LAK predicts that a sheet of GeBi2Te4 (space group R-3m) (2 layers) has a conduction band minimum below the vacuum level of 4.0 eV.

PBE gives Sn₂Mg₄SiGeN₈ (space group P1) (remark: doubtful: it includes the strain energy of another functional's geometry) an E_form of -0.5 eV atom⁻¹.

PBEsol gives B20 MnSi (space group P2₁3) a total magnetic moment per atom of 0.5 μ_B/atom. Experiment gives MnSi (P213) a saturation moment per atom of 0.2 μB (magnetization measurement).

r²SCAN predicts that half-Heusler PdScSb (space group F4̄3m) has a calculated electronic band gap of 0.3 eV. When it is measured, the band gap is 0.23 eV.